Calculated properties

Ge3S5Se (Cm)
functional: r²SCAN+D3(BJ)
theoretical direct gap Eg,dir: 0.562 eV

Be4Te3Se (Amm2)
functional: HSE06
theoretical direct gap Eg,dir: 2.751 eV

Sr2AuBi (Fm-3m)
functional: HSE06
theoretical direct gap Eg,dir: 0.653 eV

magnesium telluride (P-3m1)
functional: evGW0@PBEsol
theoretical direct gap Eg,dir: 3.276 eV
measured: MgTe (F-43m): band gap 3.6 eV

KLu2NbO6 (R3)
functional: r2SCAN
theoretical direct gap Eg,dir: 4.005 eV

In2GeBr2I2 (C2/m), on the lattice of In2SnBr2I2
functional: DD-RSH-CAM
theoretical direct gap Eg,dir: 1.996 eV

carborundum (P4_2/mnm), -2% uniaxial strain along [100]
functional: PBE0
theoretical direct gap Eg,dir: 4.374 eV
measured: unstrained SiC (cubic, F-43m): smallest direct gap 6.0 eV (300 K)

AgGa2PSe2 (I-4m2)
functional: LC-ωPBE
theoretical direct gap Eg,dir: 6.057 eV

BaCaAuSb (F-43m)
functional: r²SCAN+D3(BJ)
theoretical direct gap Eg,dir: 1.163 eV

Ag2HgBr2I2 (P1)
functional: revM11
theoretical direct gap Eg,dir: 6.689 eV

Cu2HgSiSeTe3 (Cm), -2.4% uniaxial strain along [100]
functional: HSE06
theoretical direct gap Eg,dir: 0.879 eV
elastic strain energy: 3.309 meV/atom
uniaxial stress σ (positive in tension): -1.542 GPa

NaVOCl4 (C2), on the lattice of NaTaOCl4
functional: DD-r²SCANH+SOC
theoretical direct gap Eg,dir: 3.392 eV

Ba3Ta2O8 (R-3m)
functional: r²SCAN+D3(BJ)-ATM
theoretical direct gap Eg,dir: 5.280 eV

CdZn2HgSeTe3 (Cm), +2% biaxial strain in the (001) plane
functional: HSE06
theoretical direct gap Eg,dir: 1.136 eV
elastic strain energy: 3.913 meV/atom
average in-plane normal stress (+ tensile, − compressive): 1.012 GPa

CsAcSeTe (R3m), -0.8% uniaxial strain along [0001]
functional: HSE06
theoretical direct gap Eg,dir: 3.058 eV
elastic strain energy: 0.296 meV/atom
uniaxial stress σ (positive in tension): -0.278 GPa

Rb2MgCl4 (I4/mmm)
functional: vdW-DF-cx
theoretical direct gap Eg,dir: 5.270 eV